DFT results

Calculations on La2Cl3Br3 [Pm] (+1.8% shear strain between [010] and [001]) with DFT (PBE) yield a theoretical smallest direct gap of 3.216 eV.
With DFT (PBEsol), we obtain for cinnabar-type CdTe [P3121] a formation energy of -0.30 eV/atom. Experimentally, CdTe (zincblende, F-43m) has a formation enthalpy of -100 kJ/mol.
Calculations on NiGe [Pm-3m] with PET-OMat-S (machine-learned potential) yield a volume of 13.1 Å³/atom. Experiment gives NiGe (Pnma) a volume of 13.40 Å³/atom (diffraction).
Calculations on BaSrGe2O6 [P4/mmm] with rigid-ion Morse (force field) yield a shear modulus (Hill average) of 100.9 GPa, a Young's modulus (Hill average) of 258.0 GPa, an elastic constant C11 of 264.9 GPa, an elastic constant C12 of 162.4 GPa, an elastic constant C13 of 157.9 GPa and an elastic constant C33 of 258.6 GPa.
Calculations on hexagonal La2O2S (-1.2% biaxial strain in the (11-20) plane) with DFT (PBEsol) yield a volume of 18.9 Å³/atom. Experiment gives unstrained La2O2S (P-3m1) a volume of 19.70 Å³/atom (diffraction).
Calculations on TaNb5N6 [C2/m] (+2% biaxial strain in the (001) plane) with DFT (PBEsol) yield a lattice constant a of 16.39 Å, a lattice constant b of 3.137 Å, a lattice constant c of 5.305 Å, a density of 9.366 g/cm³, a mean distance to the nearest neighbour of 2.176 Å and a shortest distance from N to its first shell of neighbours of 2.103 Å.
Calculations on a freestanding sheet of InGaSe2 (+3.2% uniaxial strain along a shortest lattice vector) with DFT-LDA (remark: doubtful) yield an electron affinity of 4.47 eV.
Calculations on RuCuAl [Imma] (on the lattice of CoCuAl) with DFT (PBEsol) yield a density of states within about 0.2 eV of the Fermi level of 0.552 states/eV per atom.
Calculations on Sn3SSe5 [P3m1] with r2SCAN meta-GGA (remark: doubtful: it includes the strain energy of another functional's geometry) yield a formation energy of -0.43 eV/atom.
With MACE-MPA-0 (machine-learned potential), we obtain for SrPbHf2O6 [Pmm2] a bulk modulus of 149 GPa.
Calculations on HfTa4NbC6 [P3m1] with DFT (PBEsol) yield a lattice constant a of 3.160 Å, a lattice constant c of 15.48 Å, a density of 13.24 g/cm³, a mean distance to the nearest neighbour of 2.226 Å, a shortest distance from Hf to its first shell of neighbours of 2.268 Å and a longest distance from Hf to its first shell of neighbours of 2.281 Å.
Calculations on Pd2TeSe3 [P21] (+2.4% biaxial strain in the (010) plane) with DFT (PBEsol) yield a density of states within about 0.4 eV of the Fermi level of 0.552 states/eV per atom, an energy relative to the unstrained cell of 6.811 meV/atom and a mean in-plane stress, positive in tension of 2.293 GPa.
Calculations on Ruddlesden–Popper Sr3Ru2O7 [I4/mmm] (-2.25% biaxial strain in the (100) plane) with DFT-LDA yield a density of states within about 0.4 eV of the Fermi level of 0.628 states/eV per atom, a spin polarisation near the Fermi level of -4.78 % and a largest spin moment on one atom of 0.723 μB.
With DFT (PBE), we obtain for Cs4RhCuC4 [P-3m1] a volume of 29.3 Å³/atom.
With GFN1-xTB (tight binding), we obtain for AlB5N6 [Cm] (remark: doubtful) an electron effective mass of 1.89 m_e.
With DFT (PBEsol), we obtain for Al6Sb5Bi [P-4m2] an electron effective mass of 0.06 m_e.